PET-OMAD-S (machine-learned potential) run on ScGaN2 [Imma] finished: ΔHf = -1.09 eV per atom
PET-OMAD-S (machine-learned potential) run on PtNi2GeSi2 [Pmm2], at 4 GPa finished: volume per atom = 12.7 Å³/atom
PBE run on Mg2Cd3ZnTe6 [C222], +0.5% uniaxial strain along [100] finished: average electron effective mass = 0.10 m0
r2SCAN run on CuTaS3 [Pnma], +1% biaxial strain in the (001) plane finished: volume per atom = 20.1 Å³/atom [lab value: unstrained CuTaS3 (Pnma): volume = 19.80 Å³/atom (diffraction)]
PET-OMat-S (machine-learned potential) run on SnWO5 [Cm] finished: volume per atom = 13.3 Å³/atom
PBE+D3(BJ) run on HfTe2 [P-3m1] finished: ρλ product along [001] = 78.49 10⁻¹⁶ Ω m²
PBE run on LuAgSSe [I4_1md] finished: average electron effective mass = 0.20 m0
PBE+U run on Na3Eu3GaAs4 [P6_3mc] finished: magnetic moment per atom = 0.64 Bohr magnetons per atom